Within r2SCAN, hexagonal AlPdGa (P$\bar{6}$m2) is found to have a lowest optical phonon at the zone centre (negative if imaginary) of 44.56 cm⁻¹.
ZrSn3SSe7 (P3m1) was studied in vdW-DF2, where its volume equals 29.1 Å³ per atom.
Within PET-MAD-S 1.6 (machine-learned potential), Rb2Cs2Zn4AsP3 (Cm) is found to have an energy of formation of -0.57 eV per atom.
orthorhombic tantalum(V) nitride was studied in HSE06, where its volume equals 12.7 Å³ per atom. When it is measured, the volume is 12.73 Å³/atom (diffraction).
Within PBEsol, Al2B2P3Sb (R3m) is found to have an energy of formation of -0.14 eV per atom.
Within HSE06, Na2AgBi (Cmcm) is found to have an energy of formation of -0.36 eV per atom.
tetragonal Ta$_{3}$Cu$_{2}$ (I4/mmm) was studied in EAM (force field) (remark: without LO-TO splitting), where its top optical phonon equals 194 cm⁻¹.
Within PET-OMAD-S (machine-learned potential), orthorhombic WAsO$_{4}$ (Amm2) is found to have a volume of 15.8 Å³ per atom.
tetragonal Ti$_{4}$GaGe (P4/mmm) was studied in SCAN+rVV10, where its density of states within about 0.2 eV of the Fermi level equals 0.486 states/eV per atom.
tetragonal SrRuP (P4/nmm) was studied in MACE-MPA-0 (machine-learned potential) (remark: without LO-TO splitting), where its top optical phonon equals 295 cm⁻¹.
monoclinic CsRbIn$_{2}$Br$_{6}$ (Cm) was studied in r2SCAN+rVV10 (remark: doubtful: it includes the strain energy of another functional's geometry), where its energy of mixing from CsInBr3 and RbInBr3 in the Imm2 structure equals 0.878 meV/atom.
Within r2SCAN, CoNiCuAl3 (P3m1) (+1.6% biaxial strain in the (11-20) plane) is found to have an electron-phonon coupling constant λ of 0.202 and an electrons' mean free path at 300 K of 19.06 nm.
NaHS (I4/m) was studied in r2SCAN, where its volume equals 17.4 Å³ per atom.
Within PBEsol, Au2CuAl (Cmmm) (remark: doubtful: it relaxed to a cell whose proportions differ from the given one's by over 8%) is found to have a volume of 15.0 Å³ per atom.
Ni2In-type MnCoGe ((10$\bar{1}$0) in-plane biaxial strain of +2.4%, no out-of-plane cell relaxation) was studied in LDA, where its density of states within about 0.2 eV of the Fermi level equals 0.901 states/eV per atom, its spin polarisation near the Fermi level equals -31.23 % and its largest spin moment on one atom equals 2.958 μB. Experimentally, MnCoGe (hexagonal Ni2In-type, P63/mmc) has an ordered moment of 2.4 μB (for Mn, NMR).
Within vdW-DF3-opt1, trigonal HfPbSe$_{3}$Te (P3m1) is found to have a computed band gap of 0.00 eV.
Within PBEsol, tetragonal Cs$_{2}$ZnSnTe$_{4}$ (I$\bar{4}$2m) is found to have a bulk modulus of 18 GPa.
GaAlAs2 (P21/m) (on the lattice of GaAlP2) was studied in r2SCAN, where its mean distance to the nearest neighbour equals 2.373 Å and its mean distance from the As site to its 4 nearest neighbours equals 2.376 Å.
YScC (P2/m) was studied in r2SCAN, where its lattice constant a equals 5.987 Å, its lattice constant b equals 3.492 Å, its lattice constant c equals 6.105 Å, its density equals 3.946 g/cm³, its mean distance to the nearest neighbour equals 2.347 Å and its β of the conventional cell equals 105.9 °.
CaTl2O2 (R-3m) was studied in r2SCAN+D3(BJ), where its volume equals 19.0 Å³ per atom.
tetragonal Pt$_{4}$NbV$_{3}$ (I4/mmm) was studied in SevenNet-0 (machine-learned potential), where its volume equals 15.1 Å³ per atom.
orthorhombic chlorogermane (GeH$_{3}$Cl) (Cmc2$_{1}$) was studied in rVV10 (remark: without LO-TO splitting), where its top optical phonon equals 2137 cm⁻¹.
Within PBEsol, triclinic CdInAlSe$_{3}$Te (P1) (uniaxially strained by +3.6% along [100], zero transverse strain) is found to have a lowest optical phonon at the zone centre (negative if imaginary) of 53.69 cm⁻¹.
trigonal cobalt metaphosphate (CoP$_{2}$O$_{6}$) (P$\bar{3}$1m) (lattice parameters set to CoAs$_{2}$O$_{6}$ values) was studied in PET-OMat-S (machine-learned potential), where its lowest optical phonon at the zone centre (negative if imaginary) equals 116.4 cm⁻¹.